Computed values

NiAuFe (I4mm, tetragonal) by DFT-PBEsol → density of states within about 0.2 eV of the Fermi level 0.975 states/eV per atom, mean Fermi velocity 3.043 10⁵ m/s, spin polarisation near the Fermi level -66.68 %, shear modulus (Hill average) 61.85 GPa, Young's modulus (Hill average) 167.3 GPa, elastic constant C11 269.7 GPa
MnGa (P213), at 10 GPa by DFT-HSE06 → theoretical band gap 0.00 eV
Sn3HfS3Se5 (P3m1, trigonal) by DFT-HSE06 → theoretical smallest direct gap 1.648 eV
Zr2Te4SeS (Pm, monoclinic) by r2SCAN+D3(BJ) → formation energy -1.00 eV/atom
Zn2YSi2 (C2/m, monoclinic), on the lattice of YAl2Si2 by vdW-DF3-opt2 → density of states within about 0.2 eV of the Fermi level 0.309 states/eV per atom
TaNaF6 (Fm-3m, cubic) by DFT-r2SCAN → mean electronic relative permittivity 1.802, long-wavelength refractive index (mean over directions) 1.342, birefringence (extraordinary less ordinary index) 0.000
AgCuRu2 (Pmmm, orthorhombic) by PET-OMAD-S (machine-learned potential) → formation energy 0.55 eV/atom
SrPtZn2 (R3m) by DFT-PBEsol → density of states within about 0.2 eV of the Fermi level 0.481 states/eV per atom, mean Fermi velocity 6.092 10⁵ m/s, shear modulus (Hill average) 24.58 GPa, Young's modulus (Hill average) 65.22 GPa, elastic constant C11 140.9 GPa, elastic constant C12 77.69 GPa
PbFe (Cmmm, orthorhombic) by r2SCAN+rVV10 → magnetic moment 1.35 μB/atom
AuRb2H5 (I4mm, tetragonal) by HISS → theoretical band gap 2.86 eV
SnSr2I6 (C2/m, monoclinic), +3% biaxial strain in the (001) plane by r2SCAN+D3(BJ) (remark: without LO-TO splitting) → highest zone-center phonon 140 cm-1
AgCuS (P63/mmc) by vdW-DF2 → theoretical band gap 0.00 eV [experimental value: AgCuS (room-temperature orthorhombic (beta), Cmc21): band gap = 1.25 eV (powder, 300 K, diffuse reflectance)]
TiAu2Cs2S4 (C222, orthorhombic) by PET-MAD-S 1.6 (machine-learned potential) → bulk modulus 31 GPa
GaInTe2 (P3m1, trigonal), +1.2% biaxial strain in the (0001) plane by PET-OMat-S+D3(BJ) (machine-learned potential) (remark: without LO-TO splitting) → highest zone-center phonon 236 cm-1
AuCaAs (P-6m2, hexagonal), +4.5% uniaxial strain along [1-100] by optB88-vdW → volume 23.3 Å³/atom
Cd2SiO4 (I-42m, tetragonal) by DFT-r2SCAN → formation energy -2.03 eV/atom
GaNi2Ca (R-3m, rhombohedral) by DFT-HSE06 (remark: doubtful: it includes the strain energy of another functional's geometry) → formation energy -0.37 eV/atom
Sn2Ru (I4/mcm, tetragonal) by r2SCAN-L → volume 19.9 Å³/atom [experimental value: volume = 19.37 Å³/atom (diffraction)]
Cd5MgS6 (Cm, monoclinic), -2.4% biaxial strain in the (010) plane by DFT-r2SCAN (remark: without LO-TO splitting) → highest zone-center phonon 350 cm-1
IrTi2Mg (Fm-3m, cubic) by DFT-HSE06 → density of states within about 0.2 eV of the Fermi level 0.679 states/eV per atom, mean Fermi velocity 2.919 10⁵ m/s
TlNaSSe (I212121, orthorhombic) by DFT-r2SCAN (remark: doubtful) → mean electronic relative permittivity 5.610, long-wavelength refractive index (mean over directions) 2.369
Zn2AgCuRb2Se4 (C2/m, monoclinic), -2.4% uniaxial strain along [100], other dimensions held by DFT-r2SCAN → lowest optical phonon at the zone centre (negative if imaginary) 21.77 cm⁻¹, mean electronic relative permittivity 5.103, long-wavelength refractive index (mean over directions) 2.259
Cs2ScAlTe4 (C2), +3% biaxial strain in the (001) plane, other dimensions held by DD-r2SCANH → theoretical band gap 3.73 eV
Zn2La3Sr (P4/mmm, tetragonal) by DFT-PBEsol → formation energy -0.13 eV/atom
Cd4BeS5 (I-4, tetragonal), at 0.5 GPa by DFT-PBEsol → lowest optical phonon at the zone centre (negative if imaginary) 61.93 cm⁻¹, mean electronic relative permittivity 6.209, long-wavelength refractive index (mean over directions) 2.492, birefringence (extraordinary less ordinary index) 0.009
CuAsTe (Pmn21) by SevenNet-0 (machine-learned potential) → lowest optical phonon at the zone centre (negative if imaginary) 36.93 cm⁻¹
NbVP2 (Pmc21, orthorhombic), on the lattice of VWP2 by DFT-PBEsol (remark: doubtful) → electron-phonon coupling constant λ 0.236, electrons' mean free path at 300 K 6.093 nm
Ir10MoTa (C2/m, monoclinic) by DFT-PBEsol → volume 14.3 Å³/atom
AuCu (P6/mmm, hexagonal) by DFT-HSE06 → density of states within about 0.2 eV of the Fermi level 0.254 states/eV per atom
AuGePSe (R3m, rhombohedral) by DFT-PBEsol (remark: without LO-TO splitting) → highest zone-center phonon 391 cm-1
Bi2Mg2Ca (P-3m1, trigonal) by DFT-HSE06 → theoretical band gap 1.08 eV
InTi7N2 (Fm-3m, cubic) by DFT-PBEsol (remark: without LO-TO splitting) → highest zone-center phonon 616 cm-1